DFT results

tetragonal calcium titanate in No. 140, +2.4% uniaxial strain along [100] by HSE → computed smallest direct gap 3.767 eV, energy relative to the unstrained cell 4.782 meV/atom, uniaxial stress, positive in tension 6.044 GPa; vs experiment: unstrained CaTiO3 (orthorhombic perovskite, Pnma): smallest direct gap = 3.5 eV (Gamma-Gamma, approximate)
Sc₄Ta₃NbO₁₆ in No. 5 by mBJ → computed smallest direct gap 4.286 eV
LiTiRhGe in No. 216 by HSE → computed smallest direct gap 2.306 eV
C₅H₈O₃ in No. 15 by rVV10 → computed smallest direct gap 5.970 eV
In₄Ga₂P₅As in No. 156, +4.5% uniaxial strain along [1-100] by r2SCANh → computed smallest direct gap 0.737 eV
Pb₄ZnSe₃Te₂ in No. 166 by PBE0 → computed smallest direct gap 1.392 eV
BaTa₂O₆ (barium metatantalate) in No. 12 by DD-r2SCANH → computed smallest direct gap 6.817 eV; vs experiment: BaTa2O6 (tetragonal, P4/mbm): band gap = 3.8 eV
wolframite-type magnesium tungstate, +1% biaxial strain in the (001) plane by M06-SX → computed smallest direct gap 5.650 eV; vs experiment: unstrained MgWO4 (wolframite, P2/c): band gap = 4.06 eV (direct, optical absorption)
Sn₆H₁₈F₂N₂Pd in No. 12 by HSE → computed smallest direct gap 3.681 eV
PdF2-type nickel fluoride, spins up-up-down-down by GW (G0W0 from r2SCAN) → computed smallest direct gap 6.540 eV; vs experiment: NiF2 (P42/mnm): band gap = 9.0 eV
Bi₃Se₃O₂ in No. 139, at 6 GPa by rev-vdW-DF2 → computed smallest direct gap 0.194 eV
HAlSO₅ in No. 15 by HSE → computed smallest direct gap 8.359 eV, hole mass (harmonic mean over directions) 2.272 m_e
Sr₂SH₂ in No. 164, +4.5% shear strain between [1-100] and [0001] by HSE → computed smallest direct gap 4.048 eV, median energy of the optical transitions 7.887 eV, energy relative to the unstrained cell 4.383 meV/atom, shear stress 1.482 GPa
Al5Ga2P6As in R3m, at 4 GPa by HSE → computed smallest direct gap 2.949 eV
AsOFCl₂ in No. 14 by rev-vdW-DF2 → computed smallest direct gap 2.801 eV
PbZn₂O₃ in No. 71, at 10 GPa by r²SCAN → computed smallest direct gap 2.248 eV
Br₃F in No. 36, at 4 GPa by sX-LDA → computed smallest direct gap 2.497 eV
MgTa₂S₄ in No. 44, at 12 GPa by LDA (remark: doubtful: the gap is so narrow that the bands may be crossed or inverted) → computed smallest direct gap 0.394 eV
SnCdSe₂, sheet by HSE06@PBE → computed smallest direct gap 1.244 eV
HfTiS₃Se in No. 8, +5.4% shear strain between [001] and [010] by GW (G0W0 from HSE06) → computed smallest direct gap 1.172 eV
C16H11N3 in P-1, at 2 GPa by HSE06+D3 → computed smallest direct gap 2.410 eV, hole mass (harmonic mean over directions) 1.801 m_e
LiBiO2 in P21/m by HSE06+D3(BJ) → computed smallest direct gap 3.326 eV
SiO2 in Cc by DD-RSH-CAM → computed smallest direct gap 10.89 eV; vs experiment: SiO2 (P42/mnm): optical gap = 8.75 eV (single crystal, 290 K, optical absorption threshold)
AgAlS2 in P3m1, +1% uniaxial strain along [11-20], other dimensions held by HSE → computed smallest direct gap 2.939 eV, energy relative to the unstrained cell 0.713 meV/atom, uniaxial stress, positive in tension 1.265 GPa; vs experiment: unstrained AgAlS2 (I-42d): band gap = 3.13 eV (single crystal, room-temperature gap)